PBEsol+D3(BJ) predicts that orthorhombic CuZnSr₂O₄ (space group Amm2) has a magnetic moment per atom of 0.1 μ_B/atom. HSE06 predicts that hexagonal Ti₂Ta₃CN₄ (space group P6̄m2) (at the lattice parameters of Ta₃V₂CN₄) has a magnetic moment per atom of 0.1 μ_B/atom. optB86b-vdW gives full-Heusler TiRh₂Mn (at the lattice parameters of MnRh₂Ga) a magnetic moment per atom of 1.2 μ_B/atom. HSE06 predicts that rhombohedral FeTlB₂O₆ (space group R3̄) (at the lattice parameters of InFeB₂O₆) has a magnetic moment per atom of 0.5 μ_B/atom. HISS predicts that LiMgPdSn-type CoFeCrGe has a magnetic moment per atom of 1.7 μ_B/atom. Experimentally, it has a saturation moment per atom of 0.75 μB (polycrystal, 5 K, M(H) in a PPMS). HSE06 gives ThCr2Si2-type Ir₂GdSi₂ a magnetic moment per atom of 0.0 μ_B/atom. r2SCAN predicts that VAu (space group P4/nmm) (at 4 GPa) has a magnetic moment per atom of 0.4 μ_B/atom. TM predicts that trigonal Fe₇Pt₂ (space group P3̄1m) has a magnetic moment per atom of 2.2 μ_B/atom. OFR2 gives Ti2Co3Al (space group Cmmm) a magnetic moment per atom of 0.3 μ_B/atom. WC gives triclinic RuLaSr₂O₆ (space group P1̄) (remark: not the ground state) a magnetic moment per atom of 0.3 μ_B/atom. PBEsol+U gives cubic MnSnBa₂O₆ (space group Fm3̄m) (remark: not the ground state) a magnetic moment per atom of 0.3 μ_B/atom. HSE06 gives rhombohedral Cu₂AuNi (space group R3m) a magnetic moment per atom of 0.2 μ_B/atom.